Measurements on ZrS3 (P21/m) find a formation enthalpy of -619.8 kJ/mol, or -1.606 eV/atom (powder, assessed value from Chemical Thermodynamics of Zirconium). Calculations on ZrS3 [P21/m, monoclinic] with revTPSS (remark: it relaxed far from the starting structure) yield a formation energy of -1.31 eV/atom. With revPBE+D3, we obtain for ZrB12 [Fm-3m, cubic] a formation energy of -0.27 eV/atom. Calculations on Na3Li(SO4)2·6H2O [R3c, rhombohedral] with vdW-DF2 yield a formation energy of -1.38 eV/atom. When VCl3 (R-3) is measured, the formation enthalpy is -137 kcal/mol (298 K). With PET-OMATPES (a learned potential that was trained on r2SCAN), at its own relaxed structure and not DFT's, we obtain for VCl3 [R-3, rhombohedral] (remark: in space group P-1) a formation energy of -1.61 eV/atom. Measurements on GeTe (R3m) find a formation enthalpy of -33.4 kJ/mol (298 K). Calculations on cubic GeTe [Fm-3m] with HSE yield a formation energy of -0.03 eV/atom. With GGA-PBE, we obtain for Sm4GaSbS9 [Aea2, orthorhombic] a formation energy of -1.55 eV/atom. Measurements on AgBr (Fm-3m) find a formation enthalpy of -23.78 kcal/mol (298.15 K). Calculations on rock-salt AgBr with OFR2 yield a formation energy of -0.35 eV/atom. With optB88-vdW, we obtain for hexagonal perovskite Ba5Nb4O15 a formation energy of -3.25 eV/atom. Calculations on chalcopyrite AgAlSe2 [I-42d, tetragonal] with MS2 yield a formation energy of -0.63 eV/atom. In experiments on CuSO4 (Pnma), the formation enthalpy is -771.4 kJ/mol (298 K). Calculations on CuSO4 [Pnma] with LAK yield a formation energy of -1.32 eV/atom. When TaAl3 (I4/mmm) is measured, the formation enthalpy is -95.3 kJ/mol, or -0.247 eV/atom (298 K, Knudsen effusion mass spectrometry). Calculations on D022 TaAl3 with MS2 yield a formation energy of -0.32 eV/atom. With r2SCAN+rVV10, we obtain for perovskite KCuF3 [I4/mcm, tetragonal] a formation energy of -2.43 eV/atom.